First-principles data

According to MACE-MPA-0+D3(BJ) (machine-learned potential), orthorhombic barium silicide (+3.6% biaxial strain in the (100) plane) has an average volume per atom of 29.2 Å3/atom. As measured, unstrained BaSi2 (Pnma) has a volume of 29.03 Å³/atom (diffraction).

At the DFT (PBEsol) level, manganic fluoride [C2/c, no. 15] (spins up-up-down-down) shows a ⟨d_NN⟩ of 1.910 Å.

According to hybrid DFT (HSE06), Cd3Mg2Se4Te [R3m] has a calculated smallest direct gap of 1.151 eV and a hole effective mass m_h* harmonically averaged over directions of 0.360 m0.

According to DFT (r2SCAN), magnesium orthogermanate [I-42d, no. 122] has a single-crystal elastic constant C33 of 147.3 GPa, a single-crystal elastic constant C44 of 67.18 GPa and a ν (Hill average) of 0.319.

According to hybrid DFT (HSE06), hexagonal WC [P-6m2] has an electronic density of states near the Fermi level (within about 0.2 eV) of 0.084 states/eV per atom.

According to PET-OMat-S (machine-learned potential), Cu4HfSc5 [P4/mmm, no. 123] has a formation energy of -0.21 eV per atom.

At the DFT (PBEsol) level, Ni2RuCo [Pmm2, no. 25] (Pmm2 order) (remark: doubtful) shows a net spin moment of 0.51 μ_B/atom.

At the DFT (r2SCAN) level, VZrSi [P-62m, no. 189] shows a formation energy of -0.72 eV per atom.

According to vdW-DF-cx, Zn2Ta [Fd-3m, no. 227] has a calculated band gap of 0.00 eV.

At the MACE-MPA-0 (machine-learned potential) level, Al5Cu3NiPt [P4mm, no. 99] shows a lowest ω_opt(Γ) (< 0 if imaginary) of 57.23 cm-1.

At the SevenNet-0 (machine-learned potential) level, Mo2La2C3 [C2/m, no. 12] (-1.5% biaxial strain in the (100) plane) shows a strain energy of 2.791 meV/atom and a mean in-plane normal stress in the tension-positive convention of -1.888 GPa.

According to hybrid DFT (HSE06), IrMo5 [Amm2, no. 38] (remark: doubtful: it includes the strain energy of another functional's geometry) has a formation energy of 0.27 eV per atom.

At the PBEsol0 level, MoSc6O12 [R-3, no. 148] shows an average volume per atom of 11.0 Å3/atom.

According to PET-MAD-S 1.6+D3(BJ) (machine-learned potential), Cd5Hg2STe6 [Cm] (-2.4% biaxial strain in the (001) plane) has an average volume per atom of 32.5 Å3/atom.

At the DFT (r2SCAN) level, NiPtCo2Si4 [Amm2, no. 38] shows a net spin moment of 0.12 μ_B/atom.

According to DFT (r2SCAN), HfNb3N2 [P4mm] has a density ρ of 9.829 g/cm³, a ⟨d_NN⟩ of 2.180 Å, a lattice parameter a of 3.226 Å, a lattice parameter c of 7.875 Å and an average distance from the Nb site to the atoms in its nearest-neighbour shell of 2.247 Å.

According to hybrid DFT (HSE06), MgPbSe2 [Pmmn, no. 59] (+1.5% shear strain between [010] and [100]) has a calculated band gap of 1.55 eV.

According to LDA (VWN), ThCr2Si2-type Ru2BaAs2 (on the lattice of BaMn2As2) has an electronic density of states near the Fermi level (within about 0.2 eV) of 0.480 states/eV per atom.

According to DFT (LDA), arsenic(II) sulfide [Cmc21, no. 36] has an average volume per atom of 19.6 Å3/atom. When AsS (P21/c) is measured, the volume is 25.04 Å³/atom (diffraction).

At the DFT (r2SCAN) level, GeSi2O6 [C222] (-0.8% biaxial strain in the (001) plane) shows a strain energy of 0.852 meV/atom and a mean in-plane normal stress in the tension-positive convention of -1.011 GPa.

At the DFT (LDA) level, Pb3MgSe2Te2 [Cmmm, no. 65] (remark: doubtful: it includes the strain energy of another functional's geometry) shows a formation energy of -0.52 eV per atom.

According to DFT (PBEsol), PbZn2AuBa [I4mm, no. 107] (remark: without LO-TO splitting) has a highest optical phonon frequency at Γ of 165 cm-1.

At the DFT (PBEsol) level, Ga3Ir2Fe [P4/mmm, no. 123] (on the lattice of FeCo2Ga3) shows a bulk modulus B of 406 GPa.

According to DFT (PBEsol), Cr2V2C3 [C2/m, no. 12] has an electronic density of states near the Fermi level (within about 0.2 eV) of 0.642 states/eV per atom.